Q: What does LDA give for the (010) monoclinic zirconia surface [P2₁/c, #14] (slab thickness = 5.2 Å)?
A: The electron affinity is 1.94 eV.
In the lab, ZrO2 (phase not stated) shows an electron affinity of 2.5 eV.

Task: estimate the WC result for a two-dimensional structure of monoclinic ordered GeS₀.₅Se₀.₅ [P2₁/m, #11] (2L).
Answer: ionization energy 4.74 eV
Measurements on GeS0.5Se0.5 (alloy, Pnma) find an ionisation energy of 5.6 eV (XPS).

Task: estimate the PBEsol+D3 result for a two-dimensional structure of trigonal ordered AlSe₀.₅S₀.₅ [P3̄m1, #164] (3L).
Answer: cleavage energy 0.29 J/m²

Task: estimate the PBEsol result for tetragonal ZnCdSn₂O₄ [P4/mmm, #123].
Answer: bulk modulus 125 GPa

Q: What does PBEsol give for the (101) surface of L10 NiFe [P4/mmm] (12.3 Å film) (remark: doubtful: it includes the strain energy of another functional's geometry)?
A: The surface energy is 2.51 J/m².

Q: What does r²SCAN give for MgCdF4 [P4/mmm]?
A: The calculated band gap is 4.65 eV.

Task: estimate the PET-MAD-S 1.6 (machine-learned potential) result for W4GaS8 [F-43m].
Answer: volume 17.7 Å³ per atom

Task: estimate the PBE result for the (11-20) surface of Ga5PAs4 [R3m] (6.0 Å film).
Answer: electron affinity 4.71 eV

Q: What does PBEsol give for the (112̄0) rhombohedral ordered Ga₀.₈Al₀.₂P surface [R3m, #160] (slab thickness = 7.7 Å)?
A: The ionization energy is 5.45 eV.

Q: What does LAK give for V substituting for Ta in TaP [I41md] (1 in 18) (remark: doubtful: it includes the strain energy of another functional's geometry)?
A: The substitution energy is 0.55 eV.

Q: What does LDA give for a (110)-oriented film of TiCo (about 8 Å thick, with gallium in place of the outermost titanium)?
A: The density of states within about 0.2 eV of the Fermi level is 0.989 states/eV per atom and the largest spin moment on one atom is 0.001 μB.

Q: What does PBE give for the (100) surface of Sc3GaN4 [I4/mmm] (6.7 Å film)?
A: The surface energy is 1.03 J/m².

Q: What does PBE give for the (010) surface of Cu2SnS3 [Cc] (5.7 Å film)?
A: The electron affinity is 4.93 eV.

Task: estimate the PBEsol result for a neutral Nb vacancy defect (Vac(Nb)) (site 1 of 3) in orthorhombic ordered Ta₀.₂₅Nb₀.₇₅N [Pmm2, #25] (32-atom host supercell).
Answer: density of states within about 0.4 eV of the Fermi level 0.261 states/eV per atom

Task: estimate the PBE result for the (0001) hexagonal SnCu₃ surface [P6₃/mmc, #194] (slab thickness = 8.6 Å).
Answer: mean distance to the nearest neighbour 2.648 Å, distance between the film's outermost nuclei 6.835 Å and shortest distance between two atoms 2.594 Å

Q: What does PBEsol give for tetragonal Mg₃H₂Cl₄ [I4/mmm, #139]?
A: The hole mass (harmonic mean over directions) is 0.876 m_e, the shear modulus (Hill average) is 15.02 GPa, the Young's modulus (Hill average) is 37.86 GPa, the elastic constant C11 is 54.04 GPa and the elastic constant C12 is 19.94 GPa.